DFT results

Formula, Space group, Method, Remark, Result, measured
Mg₄Mn₅(AsO₄)₆, C2, r2SCAN+U, -, maximum local magnetic moment 4.24 μ_B; μ_0M_s 0.00 T; energetic preference for ferromagnetism over the lowest-lying alternative ordering -7 meV per magnetic atom, -
CsWF₆, P1̄, r2SCAN+U, the magnetic order is undecided, maximum local magnetic moment 0.44 μ_B; μ_0M_s 0.08 T; energetic preference for ferromagnetism over the lowest-lying alternative ordering 0.0 meV per magnetic atom, -
Fe₃Al₃O₆(BO₃)₂, P2₁/m, r²SCAN, -, maximum local magnetic moment 3.62 μ_B; μ_0M_s 0.00 T; energetic preference for ferromagnetism over the lowest-lying alternative ordering -367 meV per magnetic atom, -
Ni₁₂Ga₃Sn, P4/mmm, r²SCAN, the magnetic order is undecided, maximum local magnetic moment 0.42 μ_B; μ_0M_s 0.20 T; magnitude of the spin polarisation P at the Fermi energy 62 %; energetic preference for ferromagnetism over the lowest-lying alternative ordering 0.0 meV per magnetic atom, -
KOsO3, Fd-3m, r2SCAN+rVV10, -, maximum local magnetic moment 1.08 μ_B; μ_0M_s 0.00 T; energetic preference for ferromagnetism over the lowest-lying alternative ordering -201.6 meV per magnetic atom, -
Mn₃O₂F₂, C2, r2SCAN+U, -, maximum local magnetic moment 4.07 μ_B; μ_0M_s 0.00 T; energetic preference for ferromagnetism over the lowest-lying alternative ordering -118.7 meV per magnetic atom, -
CsPb₂FeO₆, C2/m, r2SCAN+rVV10, -, maximum local magnetic moment 3.95 μ_B; μ_0M_s 0.00 T; energetic preference for ferromagnetism over the lowest-lying alternative ordering -10 meV per magnetic atom, -
CaGd₂O₄, Cmcm, r²SCAN, -, maximum local magnetic moment 6.83 μ_B; μ_0M_s 0.00 T; energetic preference for ferromagnetism over the lowest-lying alternative ordering -3 meV per magnetic atom, -
NaCaV2Se4, P2/m, r2SCAN+rVV10, the magnetic order is undecided, maximum local magnetic moment 2.34 μ_B; μ_0M_s 0.35 T; magnitude of the spin polarisation P at the Fermi energy 100 %; energetic preference for ferromagnetism over the lowest-lying alternative ordering 1 meV per magnetic atom, -
NpGa₂, P6/mmm, r²SCAN, -, maximum local magnetic moment 3.86 μ_B; μ_0M_s 0.00 T; magnitude of the spin polarisation P at the Fermi energy 0.0 %; energetic preference for ferromagnetism over the lowest-lying alternative ordering -353 meV per magnetic atom, "ordered moment 2.39 μB (for Np, Mössbauer spectroscopy and magnetization)"
CrTi₂O₅, C2/c, r²SCAN, -, maximum local magnetic moment 2.34 μ_B; μ_0M_s 0.28 T; magnitude of the spin polarisation P at the Fermi energy 100 %, -
Mn₃OsH, P6₃/mmc, r²SCAN, -, maximum local magnetic moment 3.11 μ_B; μ_0M_s 0.00 T; magnitude of the spin polarisation P at the Fermi energy 0.0 %, -